With OFR2, we obtain for delta′-Ti2N in I41/amd (-1.2% uniaxial strain along [001]) a calculated band gap of 0.0 eV. When SiO2 (P41212) is measured, the volume is 14.11 Å³/atom (10 K, diffraction). With r2SCAN, we obtain for alpha-cristobalite SiO2 in P41212 a volume of 14 Å³/atom. Calculations on orthorhombic NiCu2Al4 in Cmmm, orthorhombic with HSEsol yield a volume of 14 Å³/atom. Calculations on Ti2NbMoSe8 in Cm (+1% biaxial strain in the (100) plane) with r2SCAN+rVV10 yield a magnetic moment of 0.2 μB/atom. With r2SCAN, we obtain for monoclinic BaSbAs in P2_1/m, monoclinic (uniaxially strained by +1% along [001]) a lattice constant a of 4.641 Å, a lattice constant b of 4.335 Å, a lattice constant c of 10.06 Å, a density of 5.601 g/cm³, a mean distance to the nearest neighbour of 2.959 Å and a shortest distance from Sb to its first shell of neighbours of 2.906 Å. With EV93, we obtain for Pt6Ni5Si in Cmmm a density of states within about 0.4 eV of the Fermi level of 1.191 states/eV per atom, a spin polarisation near the Fermi level of -46.76 % and a largest spin moment on one atom of 0.789 μB. With HSE06+D3(BJ), we obtain for C16H4F6P2O2 in P-1 (remark: doubtful) a hole mass (harmonic mean over directions) of 2.577 m_e. With PET-OMat-S (machine-learned potential), we obtain for tetragonal UNi2P2 in I4/mmm, tetragonal a volume of 14 Å³/atom.